Simulation summary

Experiment gives MgGeO3 (Pbca) an optical gap of 5.68 eV (polycrystal, 295 K, diffuse reflectance). With HSE06, we obtain for ilmenite-type magnesium metagermanate (R3̄) a calculated Eg (direct) of 6.08 eV.